{"formula": "Sc₂C", "sg": "P-3m1", "case": "Ti-for-Sc substitution, 1 in 18", "xc": "r²SCAN+SOC", "density of electronic states g(E) within roughly 0.4 eV on either side of the Fermi level [states/eV per atom]": 0.772}
{"formula": "LaTa₆Sn₆", "sg": "P6/mmm", "case": "neutral La interstitial, 26-atom cell", "xc": "vdW-DF3-opt1", "density of electronic states g(E) within roughly 0.4 eV on either side of the Fermi level [states/eV per atom]": 0.466}
{"formula": "Si₄CSn₃", "sg": "Cm", "xc": "PBEsol", "remark": "doubtful", "density of electronic states g(E) within roughly 0.4 eV on either side of the Fermi level [states/eV per atom]": 0.308}
{"formula": "B2 RhAl", "case": "Ru-for-Al substitution, 3.12% Ru", "xc": "PBEsol", "density of electronic states g(E) within roughly 0.4 eV on either side of the Fermi level [states/eV per atom]": 0.397}
{"formula": "MgPd5Te", "sg": "P4/mmm", "case": "neutral Pd-on-Te antisite, 28-atom cell", "xc": "HSE12", "density of electronic states g(E) within roughly 0.4 eV on either side of the Fermi level [states/eV per atom]": 0.337}
{"formula": "Ba₂TiRuO₆", "sg": "Fm-3m", "xc": "HSE06", "density of electronic states g(E) within roughly 0.4 eV on either side of the Fermi level [states/eV per atom]": 0.180, "electron spin polarization in an energy window around EF [%]": -100, "max. atomic spin moment ms [μB]": 1.300}
{"formula": "MgNb₃O₈", "sg": "Cm", "xc": "r2SCAN", "density of electronic states g(E) within roughly 0.4 eV on either side of the Fermi level [states/eV per atom]": 0.223}
{"formula": "Sc3Co2Al4", "sg": "P-6", "case": "Sn substituting for Al (8-fold site), 1 in 12", "xc": "r²SCAN+rVV10", "remark": "doubtful", "density of electronic states g(E) within roughly 0.4 eV on either side of the Fermi level [states/eV per atom]": 0.474, "electron spin polarization in an energy window around EF [%]": -12.30, "total magnetic moment per cell [μB]": 0.511, "max. atomic spin moment ms [μB]": 0.923}
{"formula": "In₄Al₂N₅As", "sg": "Cm", "case": "neutral As-on-In antisite (site 3 of 4), 36-atom cell", "xc": "r²SCAN+rVV10", "density of electronic states g(E) within roughly 0.4 eV on either side of the Fermi level [states/eV per atom]": 0.076}
{"formula": "MgNb₂Ir₂", "sg": "P4/mbm", "xc": "LDA", "density of electronic states g(E) within roughly 0.4 eV on either side of the Fermi level [states/eV per atom]": 0.646}
{"formula": "FeIn₂Se₄", "sg": "I-42m", "case": "Ag-for-Fe substitution, 1 in 5", "xc": "r²SCAN+rVV10", "density of electronic states g(E) within roughly 0.4 eV on either side of the Fermi level [states/eV per atom]": 0.175, "electron spin polarization in an energy window around EF [%]": -75.90, "total magnetic moment per cell [μB]": 17, "max. atomic spin moment ms [μB]": 3.532}
{"formula": "AgIn6Bi", "sg": "P4/mmm", "xc": "GAM", "density of electronic states g(E) within roughly 0.4 eV on either side of the Fermi level [states/eV per atom]": 0.446}
{"formula": "SrCa7", "sg": "Fm-3m", "case": "Na substituting for Sr, 1 in 4", "xc": "r²SCAN-L", "density of electronic states g(E) within roughly 0.4 eV on either side of the Fermi level [states/eV per atom]": 1.160}
{"formula": "Sc₃Co₂RhPt₆", "sg": "C2/m", "xc": "HSE06", "density of electronic states g(E) within roughly 0.4 eV on either side of the Fermi level [states/eV per atom]": 0.314, "electron spin polarization in an energy window around EF [%]": -36.96, "max. atomic spin moment ms [μB]": 2.423}
{"formula": "AlB2-type TiB₂", "sg": "P6/mmm", "case": "Pb-for-Ti substitution, 12.5% Pb", "xc": "HSE06", "density of electronic states g(E) within roughly 0.4 eV on either side of the Fermi level [states/eV per atom]": 0.164}
{"formula": "W₂Ir₃Co₃", "sg": "P-6m2", "case": "Rh-for-Ir substitution, 16.7% Rh", "xc": "PBEsol", "density of electronic states g(E) within roughly 0.4 eV on either side of the Fermi level [states/eV per atom]": 0.738, "electron spin polarization in an energy window around EF [%]": 1.53, "total magnetic moment per cell [μB]": 2.793, "max. atomic spin moment ms [μB]": 0.549}
{"formula": "Heusler TiCo₂Al", "xc": "r²SCAN+rVV10", "density of electronic states g(E) within roughly 0.4 eV on either side of the Fermi level [states/eV per atom]": 0.347, "electron spin polarization in an energy window around EF [%]": 85.87, "max. atomic spin moment ms [μB]": 0.808, "observed": "ordered moment = 0.35 μB (for Co)"}
{"formula": "PtFe₅", "sg": "P-1", "xc": "HSE06", "density of electronic states g(E) within roughly 0.4 eV on either side of the Fermi level [states/eV per atom]": 0.335, "electron spin polarization in an energy window around EF [%]": -29.74, "max. atomic spin moment ms [μB]": 3.206}
{"formula": "Sc2NiAl8", "sg": "P4/mmm", "case": "neutral Ni interstitial, 44-atom cell", "xc": "LDA", "density of electronic states g(E) within roughly 0.4 eV on either side of the Fermi level [states/eV per atom]": 0.352}
{"formula": "bcc In", "xc": "OFR2", "density of electronic states g(E) within roughly 0.4 eV on either side of the Fermi level [states/eV per atom]": 0.497}
{"formula": "Pd₄GeSe₈", "sg": "I-4m2", "xc": "r2SCAN", "density of electronic states g(E) within roughly 0.4 eV on either side of the Fermi level [states/eV per atom]": 0.528}
{"formula": "TiPd₂", "sg": "I4/mmm", "case": "In-for-Ti substitution, 1 in 9", "xc": "LDA (VWN)", "density of electronic states g(E) within roughly 0.4 eV on either side of the Fermi level [states/eV per atom]": 0.645}
{"formula": "Ba₃MgAg₂", "sg": "P4/mmm", "case": "Pt-for-Ag substitution, 1 in 8", "xc": "PBEsol", "density of electronic states g(E) within roughly 0.4 eV on either side of the Fermi level [states/eV per atom]": 0.856}
{"formula": "TaMoN", "sg": "P4/nmm", "case": "Sb-for-Mo substitution, 1 in 8", "xc": "AM05", "density of electronic states g(E) within roughly 0.4 eV on either side of the Fermi level [states/eV per atom]": 0.304}